Task: estimate the LDA result for MnCoPtNi (Pmmm).
Answer: magnetization M 1.2 Bohr magnetons per atom

Q: What does LDA give for orthorhombic LiLaVAs2 (Pmmm, no. 47) ((100)-plane biaxial strain: +3.6%)?
A: The mean atomic volume is 19 A^3/atom.

As measured, HfSiO4 (I41/amd) has a formation enthalpy of -2050 kJ/mol (powder, 298 K, drop solution calorimetry).
Q: What does SevenNet-l3i5 (machine-learned potential) give for orthorhombic hafnium(IV) silicate (HfSiO4) (Cmmm, no. 65)?
A: The ΔH_f is -2.9 eV per atom.

Q: What does CHGNet 0.3.0 (machine-learned potential) give for monoclinic ordered Ge1.5Si1.5N4 (Cc, no. 9) ((001)-plane biaxial strain: +1%)?
A: The mean atomic volume is 12 A^3/atom.

Task: estimate the GFN1-xTB (tight binding) result for GaAlP2 (R3m) (-4.5% biaxial strain in the (0001) plane).
Answer: energy difference ΔE with respect to the unstrained lattice 36.38 meV atom⁻¹ and mean biaxial stress (tension positive) -6.163 GPa

Task: estimate the rSCAN result for tetragonal aluminum orthotantalate (AlTaO4) (I41md, no. 109) (remark: doubtful: it includes the strain energy of another functional's geometry).
Answer: ΔH_f -3.2 eV per atom

Task: estimate the PW91 result for tetragonal NiAl2 (I4/mmm, no. 139) (+6.75% shear deformation between [001] and [100]).
Answer: softest optical mode frequency at q = 0 (negative if unstable) 162.3 1/cm

Q: What does SevenNet-l3i5 (machine-learned potential) give for B1 lanthanum monosulphide?
A: The isotropic shear modulus μ (Hill approximation) is 29.59 GPa, the E_Hill is 79.40 GPa, the C11 is 183.7 GPa, the C12 is 33.28 GPa, the C44 is 13.97 GPa and the Voigt-Reuss-Hill Poisson ratio ν_VRH is 0.341.

Q: What does r2SCAN give for hexagonal YGa2 (P6/mmm, no. 191) (ε = +3% along [0001], all other strain components zero) (remark: doubtful: two programs disagree under PBEsol)?
A: The uniaxial normal stress (compression negative) is 3.829 GPa.

Q: What does PET-OMat-S+D3(BJ) (machine-learned potential) give for orthorhombic Cu2SeSO8 (Amm2, no. 38) ((001)-plane biaxial strain: -3%)?
A: The mean atomic volume is 11 A^3/atom.

Task: estimate the PBE result for tetragonal ordered Ba0.5Ca0.5VO3 (P4/mmm, no. 123) (in the unit cell of SrCaV2O6) (remark: doubtful).
Answer: largest on-site spin moment 0.335 μB

Task: estimate the PBEsol result for ZrSi2C2Sn (Imm2) (on the lattice of GeSi2C2Sn).
Answer: average DOS within approximately ±0.2 eV of the Fermi level 0.590 states/eV per atom

Task: estimate the PBEsol result for orthorhombic ordered ZnS0.5Se0.25Te0.25 (Pmm2, no. 25) ((010)-plane biaxial strain: -1%).
Answer: energy difference ΔE with respect to the unstrained lattice 1.901 meV atom⁻¹ and mean biaxial stress (tension positive) -1.261 GPa

Task: estimate the PBEsol result for monoclinic PtPdNi2Ge4 (Pm, no. 6) ((001)-plane biaxial strain: +1%).
Answer: mean atomic volume 15 A^3/atom

Measurements on HfO2 (phase not stated) find a smallest direct gap of 5.9 eV.
Q: What does GW (G₀W₀@PBE) give for polar orthorhombic hafnium(IV) oxide (Pca21, no. 29)?
A: The calculated E_g^dir is 6.300 eV.

Q: What does PBEsol give for rhombohedral InScZnO4 (R3m, no. 160) ((11-20)-plane biaxial strain: -1.6%)?
A: The lattice parameter a is 3.375 angstrom, the lattice parameter c is 26.00 angstrom, the crystallographic density D_x is 5.527 g/cm³, the mean nearest-neighbour distance is 2.014 angstrom, the minimum first-shell distance around O is 1.955 angstrom and the longest O bond length in the first coordination shell is 2.242 angstrom.

Task: estimate the LDA result for cubic Sr2TiMnO6 (Fm-3m, no. 225) ((001)-plane biaxial strain: -1.2%).
Answer: largest on-site spin moment 2.485 μB

Task: estimate the PBEsol result for hexagonal ordered Ta0.4Nb0.6N (P-6m2, no. 187) (remark: doubtful: it includes the strain energy of another functional's geometry).
Answer: ΔH_f -1.3 eV per atom

Task: estimate the rSCAN result for tetragonal CuInAg (I4mm, no. 107) (remark: doubtful).
Answer: ⟨v_F⟩ 12.35 10⁵ m/s

Q: What does PBE give for hcp Hf (P63/mmc)?
A: The softest optical mode frequency at q = 0 (negative if unstable) is 81.71 1/cm.

As measured, TaO2 (I41/a) has a volume of 11.31 Å³/atom (diffraction).
Task: estimate the PBEsol result for rutile tantalum(IV) oxide (P42/mnm, no. 136).
Answer: mean atomic volume 12 A^3/atom

Q: What does PBE give for trigonal Hf4ZrNbN6 (P3m1, no. 156) ((0001)-plane biaxial strain: +3%)?
A: The mean atomic volume is 12 A^3/atom.

As measured, CoSi2 (Fm-3m) has a volume of 12.87 Å³/atom (diffraction).
Q: What does r2SCAN+rVV10 give for fluorite-type cobalt disilicide?
A: The mean atomic volume is 12 A^3/atom.

Q: What does PBE+D3(BJ) give for HgSnSe3 (P3m1) (+1.2% uniaxial strain along [11-20])?
A: The average DOS within approximately ±0.2 eV of the Fermi level is 0.515 states/eV per atom, the energy difference ΔE with respect to the unstrained lattice is 0.529 meV atom⁻¹ and the uniaxial normal stress (compression negative) is 0.552 GPa.